Benchmark for SrIrF6·2H2O (P21/c)

Volume: lab: 11.71 Å³/atom (296 K, diffraction) | calculated: r2SCAN 11.54 Å³/atom